formula; symmetry; case; theory; remark; result; measured
Al3 Fe2 Si1; Fd3̄m, #227; -; DFT-r2SCAN; -; compression modulus 136 GPa; -
CaSmGa; Pnma; (210) surface; DFT-r2SCAN; on (210), next to Ca and Sm; DFT-r2SCAN energy of side-by-side NH₃ dissociation products -2.28 eV; -
Bi1 Ga2 P1; I4̄2d, #122; gallium self-interstitial; a hydrogen-like model (on r²SCAN+rVV10's band mass); a hydrogen-like estimate; "donor ionisation energy (E_C − E_D) 0.00 eV; ionization energy of the deepest defect level, measured from the nearer band edge 0.00 eV"; -
As4 Be1 Ge2 Zn1; I4̄, #82; -; DFT-r2SCAN; -; formation energy -0.2 eV atom⁻¹; -
Al2 Au1 Zr1; P4/mmm, #123; (110) slab; DFT-r2SCAN; -; surface energy 1.8 J/m2; -
Ca2Ge; Fm-3m; -; r²SCAN+rVV10; -; atomic volume 30 Å3/atom; Ca2Ge (P63mc): volume 31.39 Å³/atom (diffraction)
Mg2ScCr3S8; R-3m; -; DFT-r2SCAN; -; formation energy -1.4 eV atom⁻¹; -
Hf1 O4 V1; P2/c, #13; -; r²SCAN+U, at 300 K with vibrations; -; vibrationally corrected r²SCAN+U equilibrium volume at 300 K 10.38 Å3/atom; -
Ti4MoC4; I4/m; -; DFT-PBEsol; -; "mass density 5.68 g/cm³; signed distance to the hull of all other phases (positive above) 42 meV atom⁻¹; electronic DOS g(E_F) 0.44 per eV per atom"; -
Ge1 Nb1 Se6; C2/m, #12; -; r²SCAN+rVV10; -; "energy barrier for interlayer sliding 4.73 meV/Å²; energy barrier for interlayer sliding at the more resistant gap if two exist 4.73 meV/Å²"; -
Cu1 In1 Se4 Zn2; I4̄, #82; (110) slab; r²SCAN+rVV10; -; surface energy 0.7 J/m2; -
Al2 Mg1 N4 Sn1; Pmn2₁, #31; -; DFT-HSE06; -; "computed minimum direct energy gap 3.61 eV; computed E_gap with SO coupling 3.60 eV"; -